Calculated properties

- orthorhombic Pb3HfZr2O9 (space group Cmmm, no. 65): LAK (remark: doubtful) average electron effective mass 0.32 m₀
- orthorhombic ZrSnHf2Si4O16 (space group Immm, no. 71): r2SCAN+D3(BJ)-ATM average electron effective mass 0.79 m₀
- InGaS2, 2D slab: DFT-PBEsol average electron effective mass 0.21 m₀
- trigonal Ga4TeSe3 (space group P3m1, no. 156), -2.4% uniaxial deformation along [11-20]: PBE+D3(BJ) (remark: doubtful) average electron effective mass 0.10 m₀
- monoclinic MgH4ZnO4 (space group P2/m, no. 10): PBE+D4 average electron effective mass 0.38 m₀
- trigonal ScGe2SbS5 (space group P3m1, no. 156): DFT-PBE (remark: doubtful) average electron effective mass 0.76 m₀
- cinnabar-type mercuric telluride: DFT (r2SCAN) (remark: doubtful) average electron effective mass 0.35 m₀ [lab value: HgTe (F-43m): electron mass = 0.029 m_e (2e+15 carriers per cm³, bulk)]
- orthorhombic InGaP2 (space group Pmn2_1, no. 31): DFT-PBEsol average electron effective mass 0.08 m₀ [lab value: InGaP2 (alloy, F-43m): electron mass = 0.092 m_e (film, optically detected cyclotron resonance)]
- M'-lutetium orthotantalate, +0.5% uniaxial deformation along [010]: DFT-PBEsol average electron effective mass 1.90 m₀
- rhombohedral TiRuO3 (space group R3c, no. 161): PBE+D2 average electron effective mass 1.40 m₀
- cubic SrPbTi2O6 (space group Fm-3m, no. 225): DFT-PBEsol (remark: doubtful) average electron effective mass 0.59 m₀
- tetragonal NaLaSn2O6 (space group I-42m, no. 121): DFT-PBEsol average electron effective mass 0.31 m₀
- monoclinic K2MgHfO4 (space group C2/m, no. 12), +2% uniaxial deformation along [001]: revPBE average electron effective mass 0.81 m₀
- TiWO5 (space group Pm): DFT-PBE (remark: doubtful) average electron effective mass 0.79 m₀
- monoclinic YGaO3 (space group C2/m, no. 12): DFT (r2SCAN) average electron effective mass 0.41 m₀
- Sn3Ge4SeTe6 (space group Cm): TASK average electron effective mass 0.25 m₀
- monoclinic GeSi2N4 (space group Pm, no. 6), ε = +1.5% along [100], all other strain components zero: DFT-PBE average electron effective mass 0.39 m₀
- rhombohedral Na2PtO6 (space group R-3, no. 148): DFT-PBE (remark: doubtful) average electron effective mass 0.91 m₀
- trigonal Mg2ZnO3 (space group P-3m1, no. 164), -0.8% uniaxial deformation along [1-100]: DFT (LDA) average electron effective mass 0.31 m₀
- monoclinic Ge3SiO8 (space group C2, no. 5), (001) biaxial strain, ε = -1%: DFT (r2SCAN) average electron effective mass 0.49 m₀
- orthorhombic Hf3ZrO8 (space group Pmm2, no. 25), (010) biaxial strain, ε = +1.5%: r2SCAN+rVV10 (remark: doubtful: the result may have an error that comes from the set-up or the analysis) average electron effective mass 1.09 m₀
- SnSb2Te4, 2D slab: revPBE+D3 average electron effective mass 0.11 m₀
- orthorhombic HfZrGe2O8 (space group Pmmm, no. 47): DFT-PBE average electron effective mass 0.25 m₀
- orthorhombic Hf3TiO8 (space group Immm, no. 71), -1.5% uniaxial deformation along [100]: DFT-PBEsol (remark: doubtful) average electron effective mass 1.24 m₀